Computed values

Q: What does r2SCAN give for W2FeRh9 (P4/mmm)?
A: The V/N is 13.9 A^3/atom.

Task: estimate the r2SCAN result for La3Co2Sn3 (C2/m, No. 12).
Answer: V/N 24.8 A^3/atom

Q: What does r2SCAN+rVV10 give for La4P3Cl (Cmmm)?
A: The V/N is 27.0 A^3/atom.

Q: What does r2SCAN+rVV10 give for CaYbBr4 (Cmmm)?
A: The V/N is 32.9 A^3/atom.

Task: estimate the r2SCAN+rVV10 result for CsAsSe2 (P21/c).
Answer: V/N 33.5 A^3/atom
Experimentally, it has a volume of 33.99 Å³/atom (292 K, diffraction).

Task: estimate the r2SCAN result for Hf5Zn (P4/mmm, No. 123).
Answer: V/N 21.0 A^3/atom

Q: What does r2SCAN+U+rVV10 give for TlFe2AuCl8 (P-1, No. 2)?
A: The V/N is 26.9 A^3/atom.

Q: What does r2SCAN+rVV10 give for Bi8S9 (R-3m)?
A: The V/N is 27.2 A^3/atom.

Task: estimate the r2SCAN result for Nb6RhAl (Pm-3, No. 200).
Answer: V/N 17.2 A^3/atom

Task: estimate the r2SCAN+rVV10 result for Ba8PdZn2 (C2/m, No. 12).
Answer: V/N 50.6 A^3/atom

Q: What does r2SCAN give for Cu5GaGe (Cmcm)?
A: The V/N is 13.1 A^3/atom.

Q: What does r2SCAN give for Ag4In5Ga2 (P-1, No. 2)?
A: The V/N is 21.1 A^3/atom.

Task: estimate the r2SCAN result for YMnCo (Imma, No. 74).
Answer: V/N 17.1 A^3/atom

Task: estimate the r2SCAN result for PdPt2Zn (Cmmm, No. 65).
Answer: V/N 14.7 A^3/atom

Task: estimate the r2SCAN result for Ti2Cu2Ga3 (Cmcm).
Answer: V/N 14.4 A^3/atom

Task: estimate the r2SCAN result for Hf4GeN2 (Cmcm, No. 63).
Answer: V/N 14.9 A^3/atom